Computed values

Crystal	Space group	Case	expt.	Theory	Remark	Result
zinc-blende BP	-	-	band gap = 2.0 eV (adamantine, 300 K)	MS2	-	computed band-gap energy 1.7 eV
gamma-VH₂	Fm-3m	ε_biax = -1.5% in the (001) plane	-	vdW-DF-cx	-	mean density of states in a window of roughly ±0.2 eV centred on EF 0.458 states/eV per atom; Fermi-surface average of vF 3.520 10⁵ m/s; direction-averaged ωp 5.168 eV; bare in-plane plasma frequency ωp,ab 5.063 eV; unscreened plasma frequency along c 5.371 eV; direction-averaged ρλ 7.032 10⁻¹⁶ Ω m²
Nb₄Si₂CN	P-3m1	-	-	RPBE	-	atomic volume 14 Å^3/atom
PdAgSn₂	P-3m1	-	-	PBEsol	-	bulk resistivity at room temperature 12 micro-ohm cm
Ti₂In	I4/mmm	-	-	LDA	-	mean density of states in a window of roughly ±0.2 eV centred on EF 1.138 states/eV per atom; Fermi-surface average of vF 2.642 10⁵ m/s
Ru₂Al₃	I4/mmm	-	-	PET-OMat-S (machine-learned potential)	-	atomic volume 14 Å^3/atom
Ga₃NP₂	I-4m2	ε_biax = +0.75% in the (001) plane	-	PBEsol	doubtful	average in-plane stress (tensile positive) 1.191 GPa
LiF	-	6 GPa	LiF (Fm-3m) at ambient pressure: volume = 8.17 Å³/atom (diffraction)	WC	-	atomic volume 8 Å^3/atom